DFT results

DFT-LDA run on Nb₂S (P4/nmm), +1% [110] uniaxial strain finished: mean atomic volume = 16.2 A^3/atom
r2SCAN+rVV10 run on FeGe₂ (I4/mcm) finished: density of states N(E) averaged over approximately E_F ± 0.2 eV = 0.392 states/eV per atom, degree of spin polarisation around E_F = -9.23 %, largest atomic spin magnetic moment = 2.001 μB; vs experiment: ordered moment 1.2 μB (tetragonal Al2Cu type, for Fe)
r²SCAN run on SiP (I4mm) finished: in-plane ρ_0 × λ (⊥ c) = 7.711 10⁻¹⁶ Ω m², ρλ along the c-axis = 60.88 10⁻¹⁶ Ω m²
r²SCAN run on Ti₃Ta₂NbCu₃Ru₃ (Cmm2) (remark: without LO-TO splitting) finished: highest-frequency Γ mode without LO–TO splitting = 292 cm^-1
HSE run on CsNaS (R3̄m) finished: computed smallest direct gap = 2.905 eV
GGA-PBEsol run on CaAg₅In (I4̄m2) finished: incompressibility = 84 GPa
GGA-PBEsol run on rock-salt BaO (Fm3̄m) finished: incompressibility = 78 GPa; vs experiment: bulk modulus 75.4 GPa (rock salt, 298 K, adiabatic, Hill average of single-crystal constants, ultrasonic pulse)
r²SCAN run on GaSb (P42/mnm) finished: volumetric mass density = 5.212 g/cm3, mean distance to the closest neighbouring atom = 2.643 Å, unit-cell parameter a = 7.496 Å, unit-cell edge length c = 4.343 Å, shortest interatomic distance involving Ga = 2.643 Å; vs experiment: GaSb (zincblende, F-43m): density 5610 kg/m³ (298 K)
HSE06+D3(BJ) run on bismuthinite (Bi₂S₃), biaxially strained by +0.75% in the (100) plane finished: computed band gap E_g = 1.88 eV; vs experiment: unstrained Bi2S3 (Pnma): band gap 1.3 eV (298 K)
DD-RSH-CAM run on ordered MgSn₀.₅Ge₀.₅N₂ (Pmn2₁) finished: computed smallest direct gap = 3.327 eV
GGA-PBEsol run on Li₂HgGeS₂Se₂ (C2) finished: reciprocal of the direction-averaged inverse hole effective mass = 0.429 m_e, VRH shear modulus G = 15.47 GPa, Hill-averaged Young's modulus = 41.07 GPa, ν_VRH = 0.327, polycrystalline longitudinal sound velocity = 3.572 km/s
HSEsol run on ordered In₀.₂Ga₀.₈P (I4̄m2) finished: computed smallest direct gap = 2.104 eV
r²SCAN run on Ta₂NbV₃Mn₆ (Cmmm), biaxially strained by +2% in the (010) plane finished: unit-cell parameter a = 4.262 Å, cell parameter along the b axis = 12.33 Å, unit-cell edge length c = 6.033 Å, volumetric mass density = 9.817 g/cm3, mean distance to the closest neighbouring atom = 2.524 Å, minimum distance from V to its nearest neighbors = 2.499 Å
rVV10 run on HfNbPtS₆ (P3m1) finished: mean atomic volume = 20.8 A^3/atom
GGA-PBEsol run on ScZrV2P2 (I4mm) finished: lowest zone-centre optic mode frequency (negative when imaginary) = 174.8 cm^-1
EAM (force field) run on Ag₂PdPt₅ (Amm2) finished: mean atomic volume = 15.2 A^3/atom
GGA-PBEsol run on MgTi2Sn (P4/mmm) finished: C13 = 74.25 GPa, C33 = 149.0 GPa, C44 = 87.81 GPa, ν_VRH = 0.253, polycrystalline longitudinal sound velocity = 5.673 km/s, polycrystalline shear wave velocity = 3.263 km/s
GGA-PBEsol run on SrLaPSe (R3m), biaxially strained by -0.8% in the (0001) plane (remark: without LO-TO splitting) finished: highest-frequency Γ mode without LO–TO splitting = 245 cm^-1
HSE run on NiCr₂SnO₆ (R3) (remark: without LO-TO splitting) finished: highest-frequency Γ mode without LO–TO splitting = 680 cm^-1
r²SCAN run on Fe8B3C (P422) finished: total magnetic moment per atom = 1.53 μB/atom
RPA@r2SCAN run on ordered Si₀.₅Ge₀.₅C (P4̄m2) finished: formation energy referenced to the F4̄3m phases of SiC and GeC = 4.965 meV per atom
GGA-PBEsol run on Al5P3Sb2 (Imm2) finished: VRH shear modulus G = 37.74 GPa, Hill-averaged Young's modulus = 96.04 GPa, ν_VRH = 0.273, Vickers hardness (empirical model) = 5.698 GPa, polycrystalline longitudinal sound velocity = 6.025 km/s
HSE run on SrAl₂HfO₆ (R3) (remark: without LO-TO splitting) finished: highest-frequency Γ mode without LO–TO splitting = 753 cm^-1
optB88-vdW run on ZnBiAsSe (R3m) finished: mean atomic volume = 29.9 A^3/atom
GGA-PBEsol run on W₂MoAl (P4₂/mmc) finished: density of states N(E) averaged over approximately E_F ± 0.2 eV = 0.424 states/eV per atom, VRH shear modulus G = 144.5 GPa, Hill-averaged Young's modulus = 365.6 GPa, C11 = 517.6 GPa, C12 = 123.7 GPa, C13 = 137.6 GPa
GGA-PBEsol run on ordered CsAu₃Se₁.₅S₀.₅ (Cm) finished: average of the 18 shortest interatomic distances from the Cs site = 3.961 Å
GGA-PBEsol run on Al₄SnSb₂Te (I4̄2m) finished: mean atomic volume = 29.6 A^3/atom
revPBE0 run on monoclinic AlNbO₄ finished: computed band gap E_g = 5.91 eV
CAM-B3LYP run on Na₂Li₂SnO₄ (C2/m), -1.5% [100] uniaxial strain finished: computed band gap E_g = 6.90 eV
PET-MAD-S 1.6 (machine-learned potential) run on InGaTeS5 (P1) finished: heat of formation = -0.45 eV per atom
PBEsol+SOC run on double perovskite Ba₂ErTaO₆ finished: computed band gap E_g = 0.20 eV
GGA-PBEsol run on Y₃Ga₂InN₆ (C2/m) finished: heat of formation = -0.83 eV per atom